Computed values

compound; symmetry; system; method; volume per atom [Å³ per atom]; measured
Co7Ni2Cu; P3m1; at a pressure of 12 GPa; SevenNet-l3i5 (machine-learned potential); 10.2; -
Ti4Mn3Pd; P4/mmm; uniaxial [110] strain of -0.8%; PBEsol; 13.3; -
ScCoC2; Amm2; -; MACE-MPA-0 (machine-learned potential); 10.5; -
Ba2SnTe3; P-3m1; -; r2SCAN; 40.2; -
Ca2Cu3PdGe2P2; C2; -; r2SCAN; 16.7; -
ordered LaFeSi0.5Ge1.5; P1; -; PBEsol; 18.4; -
hexagonal potassium bismuthide; P63/mmc; at a pressure of 2 GPa; PET-OMAD-S+D3(BJ) (machine-learned potential); 35.8; K3Bi (P63/mmc) at ambient pressure: volume = 45.17 Å³/atom (diffraction)
PdAu2; C2/m; -; r2SCAN; 16.7; -